{"compound": "Sn2Nb2O7", "space_group": "C2/m, No. 12", "method": "revPBE0", "calculated largest gap near E_F [eV]": 3.590, "calculated energy gap between occupied and unoccupied states [eV]": 3.590, "experiment": "Sn2Nb2O7 (pyrochlore, Fd-3m): band gap 2.4 eV"}
{"compound": "YRh4B4", "space_group": "P42/nmc", "method": "HSE06", "average DOS within approximately ±0.4 eV of the Fermi level [states/eV per atom]": 0.316}
{"compound": "(0001)-oriented Ta2Co3Au2 surface", "space_group": "R-3m, No. 166", "system": "6.6 Å film", "method": "PBEsol", "net magnetization [μB/atom]": 0.24}
{"compound": "ScTaFe4", "space_group": "F-43m, No. 216", "method": "PBEsol", "average DOS within approximately ±0.4 eV of the Fermi level [states/eV per atom]": 0.984, "spin polarisation of the electronic states near the Fermi level [%]": -8.77, "maximum local spin moment [Bohr magnetons]": 1.694, "experiment": "ScTaFe4 (alloy, P63/mmc): ordered moment 0.32 μB (for Fe, 1.5 K, neutron powder diffraction)"}
{"compound": "MnTe2S6", "space_group": "C2/m", "system": "sheet, 2 layers", "method": "HSE06", "calculated bandgap energy [eV]": 0.17}
{"compound": "MgHf4Zn", "space_group": "P4/mmm", "system": "(101) surface, 12.2 Å film", "method": "HSE06", "average DOS within approximately ±0.2 eV of the Fermi level [states/eV per atom]": 0.558}
{"compound": "Hf4Zr2C3N3", "space_group": "Pmm2, No. 25", "system": "neutral missing Hf atom (VHf) (site 3 of 4), 24-atom cell", "method": "r²SCAN", "average DOS within approximately ±0.4 eV of the Fermi level [states/eV per atom]": 0.166}
{"compound": "Mg2Ir3Zn6", "space_group": "C2/m", "system": "neutral Ir vacancy (next to 2 Mg and 10 Zn), 33-atom cell, from the pure elements", "method": "r2SCAN+SOC", "remark": "doubtful: it includes the strain energy of another functional's geometry", "defect formation enthalpy ΔH_f [eV]": 1.24}